DFT (PBEsol) predicts that Al4Si3GeP4 (#8) has a volume per atom of 20.7 Å^3/atom. r²SCAN+rVV10 predicts that the Ti-Ag compound TiAg (#51) has a net magnetic moment μ of 0.64 μB/atom. hybrid DFT (HSE06) predicts that anhydrous copper nitroprusside (FeCuC5N6O) (-2.4% (001) biaxial strain) has a volume per atom of 19.1 Å^3/atom. rVV10+SOC gives CeHI2 (P63/mmc) an electronic density of states near the Fermi level (within about 0.2 eV) of 1.563 states/eV per atom, a maximum site-projected spin moment of 0.929 μB and a maximum on-site orbital magnetic moment (absolute value) of 0.738 μB. LAK gives Ga2S2Te (#160) an electronic density of states near the Fermi level (within about 0.2 eV) of 0.230 states/eV per atom. GFN1-xTB (tight binding) gives zinc-blende AlAs (F-43m) a volume per atom of 21.7 Å^3/atom. In experiments on it, the volume is 22.67 Å³/atom (diffraction). revTPSS predicts that V4CN3 (#35) (with the lattice vectors of Ta4CN3) has a calculated electronic band gap of 0.00 eV. PET-MAD-S 1.6+D3(BJ) (machine-learned potential) predicts that Cd4ZnSe2Te3 (#160) has an enthalpy of formation of -0.62 eV per atom. DFT (PBEsol) gives LaGaCO (#166) a CBM effective mass of 0.52 m_0. DFT (PBEsol) gives indium aluminum nitride (InAlN2) (#156) (+0.8% axial strain in the [1-100] direction) an energy relative to the unstrained structure of 0.589 meV per atom and a uniaxial stress (+ tensile, − compressive) of 1.666 GPa. HISS gives the V-Cu-Zn compound VCu3Zn2 (#123) an electronic density of states near the Fermi level (within about 0.4 eV) of 0.355 states/eV per atom. PBEsol+D3 gives ZnHg5Se4Te2 (#156) (remark: without LO-TO splitting) a highest-frequency Γ mode without LO–TO splitting of 205 1/cm.